| compound | symmetry | theory | atomic volume [Å^3/atom] | expt. |
|---|---|---|---|---|
| rubidium barium oxide (Rb2BaO2) | P-3m1, #164 | r2SCAN+rVV10 | 24.2 | - |
| sodium tin telluride (Na5SnTe) | P63/mmc, #194 | r2SCAN | 31.9 | - |
| Na2Al2Sb2O7 | P-3m1 | HSE06 | 16.0 | - |
| cesium rubidium selenide (CsRbSe) | P4/nmm, #129 | PBEsol | 40.9 | - |
| Th5In3 | P63/mcm | r2SCAN | 31.2 | - |
| GeWN2S | P3m1 | r2SCAN | 13.9 | - |
| NaAsSe2 | Cc, #9 | r2SCAN | 26.8 | NaAsSe2 (Pc): volume 25.47 Å³/atom (100 K, diffraction) |
| lithium silver telluride (LiAgTe) | P4/nmm, #129 | r2SCAN+rVV10 | 21.7 | - |
| cesium manganese bromide (CsMnBr4) | P4/mbm, #127 | r2SCAN+U+rVV10 | 36.1 | - |
| LiClF2 | I-42d, #122 | r2SCAN+rVV10 | 14.8 | - |
| CdBrCl | P3m1 | rev-vdW-DF2 | 26.9 | - |
| Cd3(BO3)2 | R-3c, #167 | r2SCAN+rVV10 | 11.1 | Cd3(BO3)2 (Pnnm): volume 11.70 Å³/atom (290 K, diffraction) |
| copper zinc phosphide (CuZn4P3) | Cm, #8 | r2SCAN | 16.9 | - |
| cesium gallium iodide (CsGaI4) | I222, #23 | r2SCAN+rVV10 | 47.8 | - |
| intermetallic CaTl2In | P4/mmm, #123 | PBEsol | 26.4 | - |
| KLiMg3O4 | Cm | r2SCAN | 12.3 | - |
| Li4TaAs3 | Ibca | r2SCAN | 20.3 | - |
| intermetallic Li2LuPd2 | I4/mmm, #139 | r2SCAN | 17.4 | - |
| Ti2PN | P63/mmc, #194 | r2SCAN | 12.1 | - |
| In2Al2AsP3 | Pc, #7 | r2SCAN | 23.5 | - |
| Si2PF11 | Cm, #8 | r2SCAN+rVV10 | 15.4 | - |
| intermetallic SrCaPb | P63/mmc, #194 | r2SCAN | 34.3 | SrCaPb (Pnma): volume 35.84 Å³/atom (diffraction) |
| PbTeO3 | R3m, #160 | r2SCANh | 19.9 | PbTeO3 (C2/c): volume 17.46 Å³/atom (295 K, diffraction) |
| zinc telluride (ZnTe) | - | r2SCAN | 28.6 | volume 28.08 Å³/atom (diffraction) |